With optPBE-vdW, we obtain for intermetallic CoPt (Amm2) an electronic DOS in a window of about ±0.2 eV centered on the Fermi energy of 0.936 states/eV per atom, a spin polarization around the Fermi energy of -65.63 % and a max. atomic spin moment ms of 1.889 μB. Experimentally, CoPt (P4/mmm) has an ordered moment of 1.7 μB (for Co, on a powder).